Computed values

[rigid-ion Morse (force field)] ordered Sn₀.₅Ge₀.₂₅Si₀.₂₅O₂ in I-4: volume = 10.5 Å³/atom
[DFT (r2SCAN)] RuV₂CoO₆ in R3, -1% biaxial strain in the (0001) plane (remark: doubtful): mean density of states in a window of roughly ±0.2 eV centred on EF = 0.411 states/eV per atom, degree of spin polarisation around EF = 99.97 %, largest on-site spin moment = 2.527 Bohr magnetons, strain energy = 1.354 meV/atom, mean in-plane stress (negative in compression) = -2.272 GPa
[WC] TiCoNi2Al2 in P3m1, +1% biaxial strain in the (0001) plane: volume = 12.3 Å³/atom
[PET-MAD-S 1.6+D3(BJ) (machine-learned potential)] PbSnCs₂Cl₆ in P4/mmm, -2% biaxial strain in the (001) plane: strain energy = 5.851 meV/atom, mean in-plane stress (negative in compression) = -1.424 GPa
[hybrid DFT (HSE06)] Ti₂ZrBa₃O₉ in Pmm2, -1% uniaxial strain along [001]: computed band-gap energy = 3.62 eV
[DFT-PBEsol] FePt₃ in Cmmm, +1.5% biaxial strain in the (001) plane: maximum distance from Fe to its first-shell neighbors = 2.757 angstrom, ε⊥ (normal to the (001) plane) = -1.128 %
[spline MEAM (force field)] bcc tantalum, at 2 GPa: volume = 18.2 Å³/atom; vs experimental value: Ta (Im-3m) at ambient pressure: volume 18.06 Å³/atom (diffraction)
[DFT-PBEsol] ordered Al₀.₅Ga₀.₅BAs₂ in P-42m: directional harmonic mean hole mass ⟨1/mh*⟩⁻¹ = 0.198 m_0, shear modulus (VRH average) = 63.83 GPa, Young's modulus (Voigt–Reuss–Hill average) = 156.7 GPa, elastic modulus C11 = 149.5 GPa, elastic modulus C12 = 66.26 GPa
[DFT-PBEsol] TaWTiC₃ in C2/m: ΔHf = -0.56 eV atom⁻¹
[DFT-PBEsol] ordered Ta₀.₅Nb₀.₅N in P3m1, on the lattice of TaWN2: average nearest-neighbor distance = 1.963 angstrom, mean distance d_avg of the 4 nearest atoms from the Nb site = 2.051 angstrom
[DFT-PBEsol] HfTa4C5 in C2/m: d_min(Hf–first shell) = 2.259 angstrom, maximum distance from Hf to its first-shell neighbors = 2.265 angstrom
[WC] GaBP₂ in R3m: directional harmonic mean hole mass ⟨1/mh*⟩⁻¹ = 0.258 m_0